TbCo9Si4 (I4/mcm): calculated and measured properties

Volume. Experiment gives 12.43 Å³/atom (diffraction). Calculations give 12.05 Å³/atom with DFT-r2SCAN and 12.09 Å³/atom with DFT-PBE.

Lattice constant c. Measurements give 11.488 Å (diffraction) and 11.479 Å (polycrystal, 295 K, powder X-ray diffraction). Calculations give 11.43 Å with DFT-PBE.

Lattice constant a. In the lab it is 7.783 Å (diffraction) and 7.75 Å (polycrystal, 295 K, powder X-ray diffraction). Calculations give 7.697 Å with DFT-PBE.